## LaCuIn in P31m, Sn substituting for In, 1 in 9
PET-MAD-S 1.6 (machine-learned potential) results
substitution energy: -0.25 eV

## ZrP2O7(001) slab in Pnnm, 8.2 Å film
DFT-HSE06 results
computed smallest direct gap: 3.426 eV

## TlMnAsI6 in P312, neutral As(i) center, 27-atom cell, from the pure elements
DFT-r2SCAN results
defect formation energy: 1.05 eV

## Na2Cd2AsP in P-4m2
DFT-HSE06 results
volume: 22.6 Å³/atom

## ZnTiN2 in I-42d, neutral F(i) center, 40-atom cell
DFT-r2SCAN results
largest shift of a host atom: 0.167 Å

## Ba3Au2Ge4, (001) surface slab, about 9 Å thick (on the ordered crystal's own axes), with Sr for the outermost Ba
DFT-PBEsol results
density of states within about 0.2 eV of the Fermi level: 0.717 states/eV per atom

## FeCo6Ni5 in Immm, (001) surface, 5.2 Å film
PBEsol+DMFT results
largest lasting moment of a d shell in the paramagnet: 2.124 μB
largest instantaneous moment of a d shell: 2.521 μB

## Rb, (001) surface slab, about 11 Å thick, with Na for the outermost Rb
DFT-HSE06 results
remark: doubtful
work function: 2.54 eV

## Cs3MnO3 in P1, Sr substituting for Cs (5-fold site), 1 in 12
GW (G₀W₀@r2SCAN) results
computed gap between filled and empty levels: 1.123 eV

## Pd7SiAl8 in Fd-3m, far pair
PET-MAD-S 1.6 (machine-learned potential) results
interaction energy of the pair (negative for attraction): 0.268 eV

## A15 Nb3Al in Pm-3n
DFT-r2SCAN results
energy of formation: -0.23 eV/atom
expt.: formation enthalpy = -77 kJ/mol (powder, 298 K, Knudsen effusion vapour pressure)

## In2Ga2PAs3 in C2, neutral V(As) center (site 1 of 2), 32-atom cell, from the pure elements
DFT-PBEsol results
defect formation energy: 2.53 eV